Simulation summary

formula; space group; system; method; result; experiment
SnTe3; P4/mmm; (110) surface, 18.9 Å film; HSE06; DOS near EF (about ±0.2 eV) 0.308 states/eV per atom; -
rock-salt indium phosphide; -; hafnium-on-indium substitution, with 12.5% hafnium; LDA; DOS near EF (about ±0.4 eV) 0.375 states/eV per atom; -
Ba2ZnH6; Fmmm; -; MACE-MPA-0 (machine-learned potential); atomic volume 14.2 A^3/atom; -
Y2CrFe3Co2C2; Fmmm; -; PET-OMat-S (machine-learned potential); atomic volume 12.4 A^3/atom; -
RbSe3; P-1; -; HSE06; ΔEf -0.57 eV atom⁻¹; -
alpha-cristobalite germania; P4_12_12; (101) slab, film thickness 8.2 Å; HISS; calculated Eg (direct) 6.328 eV; bulk GeO2 (rutile, P42/mnm): band gap = 4.6 eV (single crystal, spectroscopic ellipsometry)
aluminum tantalate (AlTaO4); P2/c; -; r2SCAN; compression modulus 233 GPa; -
Hf3TaNb3C7; Cm; neutral carbon vacancy defect (site 5 of 7), 42-atom host supercell; PBEsol; DOS near EF (about ±0.4 eV) 0.275 states/eV per atom; -